Calculations on BaPbTi2O6 (Amm2) (+1.5% biaxial strain in the (001) plane) with PBE yield a mean atomic volume of 13.4 Å³ per atom.
Calculations on InAlO3 (R32) (+1.5% uniaxial strain along [1-100]) with PBEsol yield an electron band mass of 0.26 mₑ.
Calculations on WTi3O8 (Cm) (-1.6% biaxial strain in the (001) plane) with PBEsol yield a mean atomic volume of 11.0 Å³ per atom.
Calculations on L12 LaPd3 (#221) with revPBE yield a mean atomic volume of 19.4 Å³ per atom. Measurements on it find a volume of 18.85 Å³/atom (diffraction).
Calculations on tetragonal C1 Ge3 (#115) with PBE yield a bulk modulus B of 92 GPa.
With PET-MAD-S 1.6+D3(BJ) (machine-learned potential), we obtain for triclinic Al3 B2 N6 Sc1 (#1) a modulus of rigidity (Hill average) of 133.4 GPa, a VRH-averaged elastic modulus E of 337.2 GPa, a Poisson's ratio ν_H in the Hill approximation of 0.263, a longitudinal sound velocity v_l (polycrystalline) of 10.84 km/s, a v_t (polycrystal) of 6.143 km/s and a θ_D from elastic constants of 975.5 K.
With r2SCAN+D3(BJ), we obtain for monoclinic SnMgO2 (tin magnesium oxide) (#11) a mean atomic volume of 15.6 Å³ per atom.
Calculations on trigonal MnPdTe2 (manganese palladium telluride) (#164) (-1% uniaxial strain along [0001]) with LDA yield a mean density of states in a window of roughly ±0.2 eV centred on E_F of 0.557 states/eV per atom, a degree of spin polarisation around E_F of 7.21 % and a maximum local spin moment of 3.606 Bohr magnetons.
Calculations on trigonal nickel disilicide (#164) (on the lattice of NiAl2) with PBE (remark: doubtful) yield an average Fermi velocity of 7.726 10⁵ m/s.
Calculations on hexagonal cadmium sulphide (#186) (+3.6% shear strain between [11-20] and [1-100]) with LDA yield an electron band mass of 0.08 mₑ. When unstrained CdS (wurtzite, zincblende) is measured, the electron mass is 0.21 m_e (300 K).
With AM05, we obtain for rhombohedral PbHfH6 (lead hafnium hydride) (#166) (remark: doubtful: it includes the strain energy of another functional's geometry) a formation energy from the elements of 0.00 eV/atom.
With PET-OMAD-S (machine-learned potential), we obtain for trigonal Bi1 Br9 Cs3 Sb1 (#156) a min. optical phonon freq. at Γ (imag. as negative) of 10.66 cm⁻¹.
Calculations on beta-quartz silicon dioxide (-1% biaxial strain in the (11-20) plane) with HSE06@PBE yield a computed E_g (direct) of 7.780 eV. When unstrained SiO2 (P42/mnm) is measured, the optical gap is 8.75 eV (single crystal, 290 K, optical absorption threshold).
With PBE, we obtain for rutile GeO2 (P42/mnm) (+0.5% biaxial strain in the (001) plane) a hole effective mass (harmonic mean over directions) of 1.314 mₑ.
Calculations on B2NP (P3m1) with B3LYP yield a computed bandgap energy of 1.93 eV.
Calculations on an ultrathin sheet of triniobium octachloride with LDA yield an electron work function of 4.71 eV.
Calculations on rhombohedral Cl1 Cu2 H3 O3 (#166) (+2.4% biaxial strain in the (10-10) plane) with PBEsol yield a mean atomic volume of 10.5 Å³ per atom. Experiment gives unstrained Cl1 Cu2 H3 O3 (R-3m) a volume of 10.50 Å³/atom (diffraction).
Calculations on tetragonal As2 Mg3 O2 Sr2 (#139) with MACE-MPA-0 (machine-learned potential) (remark: without LO-TO splitting) yield a highest phonon wavenumber at q = 0 (without LO–TO splitting) of 496 cm⁻¹.
With PBE, we obtain for GeSi3 (Fmm2) a mean atomic volume of 22.5 Å³ per atom.
With PBE+D3(BJ), we obtain for bulk Janus 3R-MoSSe (+2% biaxial strain in the (0001) plane, other dimensions held) a hole effective mass (harmonic mean over directions) of 0.706 mₑ, an energy relative to the unstrained structure of 10.90 meV/atom and an average in-plane stress (tensile positive) of 4.769 GPa.
With PBEsol, we obtain for rock-salt gadolinium bismuthide (-0.8% biaxial strain in the (111) plane) an a of 6.278 Å, a calculated density of 9.832 g/cm3, a mean nearest-neighbor separation of 3.139 Å, a shortest Bi nearest-neighbour distance of 3.139 Å, a distance from bismuth to the furthest atom in its first coordination sphere of 3.139 Å and a relative change in the (111) interplanar spacing of 0.848 %. As measured, unstrained GdBi (Fm-3m) has a = 6.3 Å.
With PBE, we obtain for an ultrathin sheet of S2 Se4 Zr3 an ionization potential (IP) of 5.75 eV.
With r²SCAN, we obtain for orthorhombic Ba2SrTi3O9 (barium strontium titanium oxide) (#65) (at 16 GPa) a mean atomic volume of 11.6 Å³ per atom.
Calculations on rhombohedral intermetallic MgY4ScOs2 (#166) (at 4.5 GPa) with PBE yield a mean atomic volume of 21.4 Å³ per atom.
Calculations on tetragonal intermetallic Th3Al2 (#127) (-1.5% biaxial strain in the (001) plane) with r²SCAN yield a mean atomic volume of 27.3 Å³ per atom.
With PBE, we obtain for LaIn3 (Pm-3m) a mean density of states in a window of roughly ±0.2 eV centred on E_F of 0.528 states/eV per atom, a modulus of rigidity (Hill average) of 28.00 GPa, a VRH-averaged elastic modulus E of 70.79 GPa, a single-crystal elastic constant C11 of 82.98 GPa, a single-crystal elastic constant C12 of 33.45 GPa and a single-crystal elastic constant C44 of 30.40 GPa.
With PBEsol, we obtain for orthorhombic KNaCr2F8 (potassium sodium chromium fluoride) (#71) a mean atomic volume of 14.4 Å³ per atom.
With SevenNet-0+D3(BJ) (machine-learned potential), we obtain for triclinic Be2ZnCd3S6 (beryllium zinc cadmium sulfide) (#1) (remark: without LO-TO splitting) a highest phonon wavenumber at q = 0 (without LO–TO splitting) of 527 cm⁻¹.
With r²SCAN, we obtain for cubic Cr3Ge (chromium germanide) (#221) a computed bandgap energy of 0.00 eV. In experiments on Cr3Ge (A15, Pm-3n), the band gap is 0 eV (a metal, no gap).
Calculations on an ultrathin sheet of Se3 Te1 Ti1 W1 with LDA yield a mean density of states in a window of roughly ±0.2 eV centred on E_F of 0.587 states/eV per atom.
With PBEsol, we obtain for orthorhombic intermetallic MgCo3Ni3Sn6 (#35) (+1.6% biaxial strain in the (001) plane) a mean density of states in a window of roughly ±0.4 eV centred on E_F of 0.611 states/eV per atom, a degree of spin polarisation around E_F of -7.68 %, a maximum local spin moment of 0.480 Bohr magnetons, an energy relative to the unstrained structure of 5.916 meV/atom and an average in-plane stress (tensile positive) of 3.755 GPa.
With PET-OMat-S (machine-learned potential), we obtain for orthorhombic Ge1 Pd1 Pt1 Si1 (#31) (remark: without LO-TO splitting) a highest phonon wavenumber at q = 0 (without LO–TO splitting) of 354 cm⁻¹.